Simulation summary

crystal & space group & case & functional & remark & result & lab value \\
\hline
ScHfRhZn & P4mm & - & AM05 & - & mean atomic volume 17 Å³/atom & - \\
PbSi5C6 & C222 & - & HSE & - & computed energy gap 2.4 eV & - \\
Pd7Cd & #225 & - & PET-MAD-S 1.6 (machine-learned potential) & - & mean atomic volume 15 Å³/atom & - \\
Sc2TiMnAu8 & #139 & - & GGA-PBEsol & - & mean density of states in a window of roughly ±0.4 eV centred on EF 0.376 states/eV per atom; spin polarization P close to the Fermi level 6.11 %; Hill-averaged shear modulus GH 46.21 GPa; Hill-averaged Young's modulus 125.7 GPa; second-order elastic constant C11 262.4 GPa; second-order elastic constant C12 53.98 GPa & - \\
ScGe2InSeS4 & #8 & - & optB86b-vdW & - & computed energy gap 0.2 eV & - \\
BeCu2GeSe4 & #82 & - & OFR2 & - & mean atomic volume 20 Å³/atom & - \\
CuPS3 & #136 & - & SCAN+rVV10 & - & computed Eg^dir 1.509 eV & band gap 2.2 eV (298 K, UV-vis diffuse reflectance) \\
Sc4Se3SCl4 & #42 & (001) plane strained biaxially by -2% & SevenNet-l3i5+D3(BJ) (machine-learned potential) & - & elastic strain energy 7.388 meV/atom; avg. in-plane stress (+ = tension) -2.570 GPa & - \\
In4BiSb3 & #215 & +2.4% axial strain along [001] at fixed cross-section & MACE-MPA-0 (machine-learned potential) & without LO-TO splitting & highest-frequency Γ mode without LO–TO splitting 163 cm⁻¹ & - \\
In2Te & #166 & - & GGA-PBEsol & - & mean atomic volume 30 Å³/atom & - \\
Sn7SSe5Te & #160 & lattice parameters set to Ge7SSe5Te values & GGA-PBEsol & - & computed energy gap 0.0 eV & - \\
Ga2TaBiO8 & #65 & lattice parameters set to Ga2TaSbO8 values & r²SCAN & - & computed Eg^dir 1.103 eV & - \\
HfAuCu4 & #216 & - & optB88-vdW & doubtful: it includes the strain energy of another functional's geometry & enthalpy of formation -0.3 eV per atom & - \\
CdTa2O6 & #12 & - & r²SCAN+D3(BJ) & - & minimum optical phonon frequency ω_min at the Γ point (imaginary modes negative) 84.44 cm⁻¹; average ε∞ 4.140; static refractive index n(0) averaged over directions 2.035 & - \\
HfPtTi2S8 & #156 & - & r²SCAN & doubtful: it includes the strain energy of another functional's geometry & enthalpy of formation -1.3 eV per atom & - \\
CaRhO6Br & P312 & on the lattice of CaRhO6I & r²SCAN & without LO-TO splitting & highest-frequency Γ mode without LO–TO splitting 674 cm⁻¹ & - \\
Y3Au3Ag3Al2Ga & #44 & - & HSE03 & - & computed energy gap 0.0 eV & - \\
Ag3PtCu2Al2 & #69 & - & HSE & - & mean density of states in a window of roughly ±0.4 eV centred on EF 0.266 states/eV per atom; highest Gamma-point phonon wavenumber of the calculated cell 262.3 cm⁻¹ & - \\
In2Ga2BAs5 & I-4m2 & - & LDA & - & Hill-averaged shear modulus GH 37.98 GPa; Hill-averaged Young's modulus 97.20 GPa; second-order elastic constant C11 123.0 GPa; second-order elastic constant C12 38.39 GPa; second-order elastic constant C13 54.71 GPa; second-order elastic constant C33 121.5 GPa & - \\
half-Heusler TiPtGe & - & (001) plane strained biaxially by +0.8% & PET-OMat-S (machine-learned potential) & - & minimum optical phonon frequency ω_min at the Γ point (imaginary modes negative) 187.1 cm⁻¹ & - \\
As2SSe2 & R-3m & - & PBE0-1/3 & - & computed energy gap 1.6 eV & As2SSe2 (amorphous): optical gap 1.62 eV (298 K, glass; edge at 15% transmission, 0.178 cm thick (absorption about 8 cm-1), optical transmission) \\
SnSiGe2 & P3m1 & - & r²SCAN & doubtful: the average over energy may be far from the value at the Fermi level itself, and can even change the other way & mean density of states in a window of roughly ±0.2 eV centred on EF 0.048 states/eV per atom & - \\
BaNiPF & #129 & (001) plane strained biaxially by +0.8% & LDA & - & mean density of states in a window of roughly ±0.2 eV centred on EF 0.414 states/eV per atom & - \\
Sc2MgO4 & #160 & - & HSE & - & computed energy gap 4.6 eV & - \\